DFT results

Compound  Space group  Method  Result  measured
Cr2O3  R-3c  hybrid DFT (HSE06)  calculated least direct gap 4.59 eV; density 5.25 g/cm³; energy above competing phases -178 meV/atom  density = 5.18 g/cm³ (eskolaite, natural mineral, about 5% V for Cr); Cr2O3 (corundum, R-3c): smallest direct gap = 3.2 eV (film, 300 K, UV-Vis-IR absorption)
Sc2Sb3Te3I9  P31m  hybrid DFT (HSE06)  calculated least direct gap 1.97 eV  -